ytterbium(II) telluride (YbTe) [Fm-3m, cubic] | DFT (PBEsol) (remark: the same as its TO mode, since it is a metal in this method) | ωLO(q → 0) 125 cm^-1 [lab value: zone-centre LO phonon = 145 cm⁻¹ (IR)]
monoclinic gallium monotelluride [C2/m, monoclinic] | LAK | V/N 33.5 A^3/atom [lab value: volume = 29.94 Å³/atom (diffraction)]
Y-211 (Y-211) | DFT (PBE) | calculated smallest direct gap 0.87 eV
niobium triselenide (NbSe3) [P21/m, monoclinic] | HSE06+D3 | G_iso 38.9 GPa | E (polycrystalline average) 96.1 GPa | isotropic Poisson ratio ν 0.234 | elastic constant C11 84.9 GPa | elastic constant C12 23.7 GPa | elastic constant C13 34.5 GPa [lab value: Young's modulus = 250 GPa (298 K, along chain axis, vibrating reed)]
antifluorite dipotassium monoxide | PET-OMat (a learned potential that was trained on PBE), at its own relaxed structure and not DFT's | formation enthalpy -1.02 eV atom⁻¹ [lab value: formation enthalpy = -361.5 kJ/mol (298 K)]
perovskite sodium trifluoromanganate | revTPSS | cell parameter a 5.785 angstrom | unit-cell edge length b 8.020 angstrom | unit-cell parameter c 5.555 angstrom [lab value: a = 5.747, b = 8.004, c = 5.548 Å (diffraction, on the paper's own axes)]
wurtzite magnesium telluride | PBE0 | cell parameter a 4.583 angstrom | unit-cell parameter c 7.430 angstrom [lab value: a = 4.54, c = 7.39 Å (wurtzite, 298 K)]
Ba3InS4Cl [I4/mcm, tetragonal] | r2SCAN meta-GGA | formation enthalpy -2.11 eV atom⁻¹
Na2Ga2GeS6 [Fdd2, orthorhombic] | HSE06 hybrid DFT | calculated band-gap energy 3.88 eV [lab value: band gap = 3.29 eV (orthorhombic)]
CoTa2O6 [P42/mnm] | RPBE | cell parameter a 4.847 angstrom | unit-cell parameter c 9.191 angstrom [lab value: a = 4.737, c = 9.176 Å (trirutile, 300 K, powder XRD Rietveld refinement)]
alamosite (lead(II) metasilicate) | DFT (PBEsol) | cell parameter a 11.202 angstrom | unit-cell edge length b 7.046 angstrom | unit-cell parameter c 12.988 angstrom | angle between the a and c axes 119.46 degrees [lab value: a = 11.195, b = 7.037 Å (single crystal, single-crystal X-ray diffraction, on the paper's own axes)]
Na2O2 [P-62m] | BLYP | formation enthalpy -1.18 eV atom⁻¹ [lab value: formation enthalpy = -119.2 kcal/mol (298 K)]
alpha-dibismuth trimolybdenum dodecaoxide, based on the r2SCAN crystal structure | HSE06 with spin-orbit coupling | calculated band-gap energy 3.45 eV [lab value: band gap = 2.88 eV]
perovskite potassium zinc trifluoride, based on the r2SCAN crystal structure | r2SCAN with independent particles and G0W0's gap | electronic dielectric constant 2.06 [lab value: electronic permittivity = 2.17 (single crystal, infrared reflectivity at room temperature)]
Mn5Si3O12 garnet | BLYP | Mn spin moment 4.32 Bohr magnetons
tetragonal lanthanum carbide | rVV10 | V/N 17.4 A^3/atom [lab value: volume = 16.95 Å³/atom (diffraction)]